Crystal; Space group; Method; Remark; Result; observed
CdSc3Ag2; P4/mmm, No. 123; DFT-HSE06; -; calculated bandgap 0.0 eV; -
Ni3Zn3Al; R-3m, No. 166; DFT-HSE06; -; lowest optical-branch frequency at the BZ center (negative for an imaginary mode) 89.77 1/cm; -
LiScTe2; P-3m1, No. 164; DFT-PBEsol; -; bulk modulus K 39 GPa; -
copper germanium sulphide; Imm2, No. 44; DFT-HSE06; doubtful; calculated bandgap 0.7 eV; Cu2GeS3 (Cc): band gap = 1.59 eV (exciton photoluminescence)